| compound | symmetry | system | observed | theory | average volume per atom [Å³ per atom] |
|---|---|---|---|---|---|
| PtK$_2$P$_2$ | Cmcm | - | - | optPBE-vdW | 26.9 |
| hexabromodisilane | R$\bar{3}$ | - | SiBr3 (C2/m): volume 33.76 Å³/atom (173 K, diffraction) | r2SCAN+D3(BJ) | 33.6 |
| ScZnGaAl | Pmmm | - | - | r²SCAN | 16.6 |
| ZnCdCs$_2$F$_6$ | Fm$\bar{3}$m | - | - | r²SCAN | 16.3 |
| Pb2NH | P-3m1 | - | - | r²SCAN | 17.6 |
| Cd$_3$S$_2$Te | P6$_3$mc | - | - | PBEsol | 27.6 |
| ordered Si$_{0.5}$Ge$_{0.25}$Sn$_{0.25}$ | Fmm2 | at p = 2 GPa | - | PET-OMat-S (machine-learned potential) | 25.3 |
| Hg$_2$Pb$_3$Se$_5$ | R3m | - | - | LDA | 33.1 |
| Sc2N | P63mc | - | - | HSE06 | 16.0 |
| CaAl2Si2-type Cd$_2$BaAs$_2$ | - | at p = 1 GPa | - | mBEEF | 27.3 |
| zinc silicate | I$\bar{4}$2m | - | Zn2SiO4 (R-3): volume 12.42 Å³/atom (diffraction) | rigid-ion Morse (force field) | 12.3 |
| IGZO | R3m | (0001) biaxial strain, ε = -1% | - | vdW-DF-C09 | 11.8 |
| SnZnBa | C2/m | - | SnZnBa (P63/mmc): volume 31.37 Å³/atom (diffraction) | PET-OMat-S (machine-learned potential) | 30.0 |
| VWMoRu | F-43m | - | - | PBEsol | 14.4 |
| Ag$_3$Ge | Pm$\bar{3}$m | - | - | r2SCAN+D3(BJ)+SOC | 16.9 |
| Ca$_2$BaSeO$_6$ | R$\bar{3}$ | - | - | MACE-MPA-0+D3(BJ) (machine-learned potential) | 14.4 |
| ordered Sr$_{0.5}$Ca$_{0.5}$O | I4$_1$/amd | uniaxially strained by +1.5% along [110] | - | r2SCAN+D3(BJ)-ATM | 15.5 |
| Mg$_2$SrH$_6$ | P$\bar{3}$1m | (11$\bar{2}$0) biaxial strain, ε = -1.5% | - | PBEsol | 12.6 |
| In$_2$SrI$_4$ | C2/m | - | - | r²SCAN | 44.4 |
| Sr2CoPdN | P4/mmm | - | - | SG4 | 19.7 |
| Ga3AlSb3N | Pmm2 | - | - | PBEsol | 22.7 |
| Al$_2$In$_3$N$_3$P$_2$ | R3m | - | - | PET-OMat-S (machine-learned potential) | 17.5 |
| AlZnIr$_2$ | P4/mmm | - | - | r²SCAN | 13.4 |
| Bi$_2$LaLi$_3$ | P$\bar{3}$m1 | - | volume 24.06 Å³/atom (200 K, diffraction) | PET-OMat-S (machine-learned potential) | 24.7 |
| AlAuZr | F$\bar{4}$3m | (001) biaxial strain, ε = +1% | - | PET-OMat-S (machine-learned potential) | 21.3 |
| SnV$_2$ | I4/mmm | - | - | PET-OMAD-S (machine-learned potential) | 15.4 |
| AgTi$_2$ | I4/mmm | - | - | HSE06 | 17.1 |
| Cu$_2$Al$_3$Mo | P4/mmm | - | - | r²SCAN | 13.7 |
| HfZnO$_3$ | R3c | - | - | r2SCAN+rVV10 | 11.4 |
| KNaZn2P2 | P4mm | - | - | r2SCAN+D3(BJ) | 20.4 |
| ZnTe | F-43m | - | volume 28.22 Å³/atom (diffraction) | PBEsol | 27.9 |
| AgNaLa$_2$Ba$_2$S$_6$ | Amm2 | - | - | PBEsol | 25.7 |